{"compound": "manganese oxide Mn3O4", "space_group": "I4_1/amd", "experimental value": "density 4.84 g/cm³ (hausmannite (alpha))", "method": "r2SCANh", "calculated least direct gap [eV]": 2.27, "density [g/cm³]": 4.88, "energy above competing phases [meV/atom]": -68}
{"compound": "strontium magnesium osmium oxide Sr2MgOsO6", "space_group": "I4/m", "method": "hybrid DFT (HSE06)", "calculated least direct gap [eV]": 0.90, "density [g/cm³]": 6.61, "energy above competing phases [meV/atom]": -40}
{"compound": "copper indium gallium telluride Cu2InGaTe4", "space_group": "I-4", "experimental value": "Cu2InGaTe4 (alloy, I-42d): band gap 1.27 eV (film, optical absorption)", "method": "hybrid DFT (HSE06)", "calculated least direct gap [eV]": 1.16}
{"compound": "Sr3Nd2Sn4", "space_group": "P21/c", "method": "hybrid DFT (HSE06)", "remark": "4f levels left out", "calculated least direct gap [eV]": 0.54}
{"compound": "LiMnFeF6", "space_group": "P321", "method": "r2SCAN+U", "calculated least direct gap [eV]": 2.08}
{"compound": "CuSbS2", "space_group": "Pnma", "experimental value": "smallest direct gap 1.6 eV (300 K, optical absorption), density 4.95 g/cm³ (chalcostibite, natural mineral)", "method": "HSE06+D3", "calculated least direct gap [eV]": 1.89, "density [g/cm³]": 5.26, "energy above competing phases [meV/atom]": -39}
{"compound": "sodium rhodium oxide NaRhO2", "space_group": "P6_3/mmc", "experimental value": "NaRhO2 (R-3m): band gap 1.8 eV (298 K, UV-vis diffuse reflectance)", "method": "hybrid DFT (HSE06)", "calculated least direct gap [eV]": 3.21, "calculated band gap with spin-orbit coupling [eV]": 3.08}
{"compound": "Ag2SiO3", "space_group": "P2_12_12_1", "method": "hybrid DFT (HSE06)", "calculated least direct gap [eV]": 2.02}
{"compound": "ScGa(BO3)2", "space_group": "R-3", "method": "hybrid DFT (HSE06)", "calculated least direct gap [eV]": 6.68, "density [g/cm³]": 4.16, "energy above competing phases [meV/atom]": 3}
{"compound": "Ba2CuO2I", "space_group": "P2_1/m", "method": "r2SCAN+U+rVV10", "calculated least direct gap [eV]": 3.03}
{"compound": "ferroelectric perovskite CdTiO3", "space_group": "Pna2_1", "experimental value": "CdTiO3 (orthorhombic, Pnma): density 6.5 g/cm³ (298 K); CdTiO3 (Pnma): band gap 2.8 eV (powder, diffuse reflectance)", "method": "hybrid DFT (HSE06)", "calculated least direct gap [eV]": 4.03, "density [g/cm³]": 6.30, "energy above competing phases [meV/atom]": 39}
{"compound": "SrCu2GeSe4", "space_group": "Ama2", "experimental value": "density 5.279 g/cm³ (orthorhombic, single crystal, from X-ray cell)", "method": "r2SCANh", "calculated least direct gap [eV]": 1.76, "density [g/cm³]": 5.25, "energy above competing phases [meV/atom]": -6}